* hcp Cu in P6_3/mmc: LDA cell volume per atom 11.0 Å³ per atom; vs measured: Cu (Fm-3m): volume 11.81 Å³/atom (diffraction)
* CNb in P6_3/mmc: PBE cell volume per atom 11.2 Å³ per atom; vs measured: CNb (Fm-3m): volume 11.16 Å³/atom (diffraction)
* Zn5Se4Te in I-4m2: Stillinger-Weber (force field) cell volume per atom 24.0 Å³ per atom
* AsGa3NP in Cm, -2% biaxial strain parallel to (001): PET-MAD-S 1.6 (machine-learned potential) cell volume per atom 17.1 Å³ per atom
* rock-salt SeSn in Fm-3m: PBE cell volume per atom 27.6 Å³ per atom; vs measured: volume 27.27 Å³/atom (diffraction)
* CdGa9 in Amm2, at 2.5 GPa: r2SCAN cell volume per atom 17.8 Å³ per atom
* antifluorite Li2Te in Fm-3m: SevenNet-l3i5 (machine-learned potential) cell volume per atom 23.1 Å³ per atom; vs measured: volume 22.93 Å³/atom (diffraction)
* Pb5S4Se in I4/mmm, 6 GPa: MACE-MPA-0 (machine-learned potential) cell volume per atom 25.3 Å³ per atom
* Bi3SbTe6 in R3m, -1.5% biaxial strain in the (0001) plane: rev-vdW-DF2 cell volume per atom 33.7 Å³ per atom
* GaN5O14 in I-4, 1.5 GPa: r2SCAN+D3(BJ) cell volume per atom 11.2 Å³ per atom; vs measured: GaN5O14 (C2) at ambient pressure: volume 12.78 Å³/atom (173 K, diffraction)
* Co3Fe2Ni3 in P-4m2: MACE-MPA-0 (machine-learned potential) cell volume per atom 11.3 Å³ per atom
* 4H-CSi, -3.6% biaxial strain parallel to (0001): PET-OMAD-S (machine-learned potential) cell volume per atom 9.7 Å³ per atom; vs measured: unstrained CSi (R3m): volume 10.35 Å³/atom (diffraction)